Q: What does PBE give for monoclinic AgN₂NaO₄ [Cm, no. 8]?
A: The static permittivity is 6.2.
As measured, AgN2NaO4 (phase not stated) has a static permittivity of 4.5 (298 K, at 9.4 GHz).

Task: estimate the revPBE result for cubic nickel aluminate (NiAl₂O₄) [Fd3̄m, no. 227] (remark: doubtful: it includes the strain energy of another functional's geometry).
Answer: energy of formation -2.06 eV/atom
In experiments on it, the formation enthalpy is -459.25 kcal/mol (298 K).

Q: What does r2SCAN give for a neutral As monovacancy (site 3 of 3) in rhombohedral As₅Ga₃In₃P [R3, no. 146] (relative to the pure elements, supercell of 24 atoms) (remark: doubtful: it includes the strain energy of another functional's geometry)?
A: The defect formation energy is 3.35 eV.

Task: estimate the PBE+D3(BJ) result for a (110) slab of rock-salt lithium chloride [Fm3̄m, no. 225] (5.4 Å slab) (remark: doubtful: it includes the strain energy of another functional's geometry).
Answer: surface energy 0.57 J/m2

Task: estimate the PET-MAD-S 1.6 (machine-learned potential) result for a neutral Ag monovacancy in tetragonal AgCuIn₂S₄ [P4̄m2, no. 115] (relative to the pure elements, supercell of 32 atoms).
Answer: defect formation energy 0.38 eV

Task: estimate the LDA result for a freestanding sheet of hexagonal ordered In₀.₅Ga₀.₅Se [P6₃mc, no. 186] (number of layers: 1) (remark: doubtful: it includes the strain energy of another functional's geometry).
Answer: energy of formation -0.45 eV/atom

Q: What does MACE-MPA-0 (machine-learned potential) give for a (112̄0) slab of trigonal CGa₂O [P3m1, no. 156] (10.0 Å slab)?
A: The surface energy is 0.73 J/m2.

Q: What does LDA give for a neutral Hf monovacancy in a sheet of hafnium disulfide (HfS₂) (36-site supercell)?
A: The work function is 6.75 eV.

Task: estimate the rev-vdW-DF2 result for a freestanding sheet of trigonal manganese(II) iodide (MnI₂) [P3̄m1, no. 164] (3-layer stack) (remark: not the ground state).
Answer: ionization energy 5.50 eV

Task: estimate the LAK result for a Hf substitutional on Ta in D022 tantalum trialuminide (1 in every 9 substituted).
Answer: density of states within about 0.4 eV of the Fermi level 0.188 states/eV per atom

Task: estimate the r2SCAN result for the (10-10) surface of TiNiGa [P-62m] (11.6 Å film).
Answer: work function 4.31 eV

Q: What does SevenNet-l3i5 (machine-learned potential) give for rhombohedral ordered Na₀.₅Li₀.₅TaO₃ [R3, no. 146]?
A: The energy of formation is -2.66 eV/atom.

Q: What does HSE06@PBE give for a sheet of gamma-GaSe [R3m] (1 layer)?
A: The ionization energy is 6.28 eV.
When GaSe (P-6m2) is measured, the ionisation energy is 5.4 eV (ultraviolet photoemission in ultrahigh vacuum).

Q: What does PBEsol give for ZrO2 [Pnma]?
A: The volume is 20.8 Å³/atom.
Experimentally, ZrO2 (P21/c) has a volume of 11.73 Å³/atom (298 K, diffraction).

Q: What does SevenNet-0 (machine-learned potential) give for a (100) slab of MnP-type nickel germanide (10.8 Å slab)?
A: The surface energy is 1.36 J/m2.

Q: What does MACE-MPA-0 (machine-learned potential) give for a (100) slab of orthorhombic ordered Sn₀.₂₅Si₀.₂₅Ge₀.₅ [Pmn2₁, no. 31] (slab thickness 8.2 Å, H-passivated)?
A: The surface energy relative to the bulk and H2 molecules is 0.234 J/m².

Task: estimate the HSE06@PBE result for a (112̄0) slab of rhombohedral BGaN₂ [R3m, no. 160] (5.8 Å slab).
Answer: ionization energy 6.17 eV

Q: What does HSE06@PBE give for a (001) slab of monoclinic CaH₄Mg [P2₁/m, no. 11] (12.0 Å slab)?
A: The ionization energy is 5.48 eV.

Q: What does r2SCAN give for a (100) slab of tetragonal Mg₃SSe₂ [I4̄m2, no. 119] (8.3 Å slab)?
A: The ionization energy is 6.56 eV.

Q: What does PBE+D3(BJ) give for As substituting for S (next to 3 Ta) in TaMoS4 [P-6m2] (under -1.2% of biaxial strain in the (0001) plane, 25% As) (remark: doubtful)?
A: The density of states within about 0.4 eV of the Fermi level is 0.319 states/eV per atom.

Task: estimate the r2SCAN+D4 result for a freestanding sheet of rhombohedral ordered InSe₀.₅S₀.₅ [R3m, no. 160] (4-layer stack) (remark: doubtful).
Answer: electron affinity 4.49 eV

Q: What does PBE+D3(BJ) give for a freestanding sheet of monoclinic BiSbSeTe₂ [Pm, no. 6] (number of layers: 1) (remark: doubtful)?
A: The ionization energy is 5.09 eV.

Task: estimate the PBE result for tetragonal Co₂HfSi₂ [I4/mmm, no. 139].
Answer: volume 13.5 Å³/atom

Q: What does PET-OMat-S (machine-learned potential) give for a (100) slab of orthorhombic O₄TiV [Pmn2₁, no. 31] (7.4 Å slab)?
A: The surface energy is 0.43 J/m2.